Simulation summary

According to r2SCAN, Ca1 Mg1 Te4 (P21/c, monoclinic) has a formation energy of -0.95 eV/atom.
At the rev-vdW-DF2 level, an atomically thin sheet of Pt3 Se4 Te2 shows a formation energy of -0.22 eV/atom.
According to r2SCAN, the point defect S_As in chalcopyrite magnesium silicon arsenide (I-42d, tetragonal) (1/16 substitution) has a computed widest gap near the Fermi level of 1.335 eV and a computed gap between filled and empty levels of 0.000 eV. As measured, undoped MgSiAs2 (I-42d) has a band gap of 1.83 eV.
According to PBEsol+D3(BJ), As1 I6 Sb1 (R3, rhombohedral) (remark: doubtful) has a mean electron effective mass of 0.48 m_e.
According to r2SCAN, the point defect Li_Zn in ZIS (ZnIn2S4) (I41/amd, tetragonal) (1/4 substitution) has a net spin moment of the cell of 1 μB and a largest spin moment on one atom of 0.060 μB.
According to LDA, Ge5 Si3 (P-43m, cubic) has a bulk modulus of 83 GPa.
At the PBEsol level, the point defect B_C in C1 Ta1 W1 (P3m1, trigonal) (1/9 substitution) shows a substitution energy of -0.01 eV.
According to r2SCAN, Cu1 Ti2 (I4/mmm, tetragonal) has a computed band gap of 0.00 eV.